Computed values

HgLiNaTe2 in #115
functional: PET-OMAD-S (machine-learned potential)
bulk modulus: 29 GPa

B2C3O3Zn6 in #25
functional: DFT-PBE
density of states within about 0.4 eV of the Fermi level: 0.177 states/eV per atom

Ga3O7P in #160, +1% biaxial strain in the (0001) plane
functional: DFT-PBE
volume: 11.7 Å³ per atom
experiment: unstrained Ga3O7P (R3m): volume 11.06 Å³/atom (293 K, diffraction)

BaSrHfPbO6 in F-43m
functional: DFT-PBE
lowest optical phonon at the zone centre (negative if imaginary): -153.5 cm⁻¹

Ta3Hf4ZrSi8 in Pmm2
functional: DFT-PBE
density: 9.577 g/cm³
mean distance to the nearest neighbour: 2.668 Å
lattice constant a: 3.763 Å
lattice constant b: 7.597 Å
lattice constant c: 9.537 Å
mean distance from the Zr site to its 10 nearest neighbours: 2.930 Å

Se4TaV in #187, spins alternating (0001) planes
functional: vdW-DF-cx
net magnetic moment: 0.00 μB per atom

Co6TiW in #123, +2.25% biaxial strain in the (001) plane
functional: DFT-PBE
volume: 11.7 Å³ per atom

Al2Ga3InN6 in #115, +3% biaxial strain in the (001) plane, other dimensions held
functional: DFT-PBE
remark: without LO-TO splitting
highest zone-center phonon frequency: 692 cm⁻¹